First-principles data

Within DFT (PBEsol), Zn₂SeTe (P3m1) (ε_biax = +1% in the (0001) plane) is found to have a lowest zone-center optical phonon frequency (negative if imaginary) of 44.25 cm-1.

TiS₂ (I4̄2d) (at a pressure of 1 GPa) was studied in DFT (PBEsol), where its electron effective mass m* equals 1.26 m₀. Experimentally, TiS2 (C6 (CdI2 type), P-3m1) has an electron mass of 1.5 m_e (9e+20 carriers per cm³, 298 K, n-type, slightly Ti-rich).

Pb₂OTe (R3̄m) was studied in SevenNet-0 (machine-learned potential) (remark: without LO-TO splitting), where its highest optical phonon frequency at Γ equals 173 cm-1.

Within DFT (PBE), Ge₂Bi₂Te₅ (Cm) is found to have an enthalpy of formation of -0.11 eV atom⁻¹. Experiment gives Ge2Bi2Te5 (P-3m1) a formation enthalpy of -210 kJ/mol, or -0.2418 eV/atom (powder, 298 K, EMF of concentration cells).

SiSn (Pmma) (ε_biax = -1.6% in the (001) plane) was studied in PET-MAD-S 1.6 (machine-learned potential), where its strain energy equals 4.255 meV per atom and its average of the two in-plane principal stresses (tension taken as positive) equals -1.594 GPa.

TaZrCN (P4/mmm) (uniaxial strain ε = -0.8% along [001]) was studied in WC, where its N(E) within ~0.2 eV of E_F equals 0.326 states/eV per atom and its Fermi-surface average of v_F equals 8.792 10⁵ m/s.

Within DFT (PBEsol), Au₂CaBaSi₂ (Pmm2) is found to have a maximum distance from Ca to its first-shell neighbors of 3.384 angstrom.

Within DFT (PBEsol), SnGeTi₂O₈ (Pmmm) is found to have a maximum distance from Ge to its first-shell neighbors of 1.973 angstrom.